Task: estimate the MACE-MPA-0 (machine-learned potential) result for MoP [P-6m2] (-2% uniaxial strain along [11-20]).
Answer: volume 14.0 Å^3/atom
In experiments on unstrained MoP (P-6m2), the volume is 14.35 Å³/atom (diffraction).

Task: estimate the PBEsol result for Ag1 Nb1 O3 [P4/mbm, #127] (under biaxial strain of -2% in the (001) plane).
Answer: volume 11.6 Å^3/atom
In the lab, unstrained Ag1 Nb1 O3 (Pbcm) shows a volume of 12.15 Å³/atom (292 K, diffraction).